EuGe2-type BaSi$_{2}$, +0.75% biaxial strain in the (0001) plane | HSE06 | theoretical band gap: 0.00 eV; vs experiment: unstrained BaSi2 (Pnma): band gap = 1.24 eV (diffuse reflectance)
Sr2CaSb2 (Cmc21) | DD-r2SCANH | theoretical band gap: 2.03 eV
Sr$_{2}$SnSe$_{3}$ (#164) | HSE12s | theoretical band gap: 1.91 eV
Cd$_{6}$S$_{3}$SeTe$_{2}$ (#12) | HSE06 | theoretical band gap: 0.00 eV